Calculated properties

In experiments on Ti2O3 (R-3c), the volume is 10.44 Å³/atom (diffraction).
Task: estimate the r2SCAN+U result for Th2S3-type titanium(III) oxide.
Answer: V/N 9.2 Å³ per atom

Q: What does DFT-r2SCAN give for orthorhombic Cu2GeTeSe2 (Imm2)?
A: The V/N is 23.2 Å³ per atom.

Experimentally, Ta3Sn (Pm-3n) has a volume of 18.36 Å³/atom (diffraction).
Q: What does DFT-r2SCAN give for Ta3Sn (Pm-3n) (no spin)?
A: The V/N is 18.5 Å³ per atom.

Task: estimate the DFT-r2SCAN result for cubic RuBe4Zn (F-43m).
Answer: V/N 9.5 Å³ per atom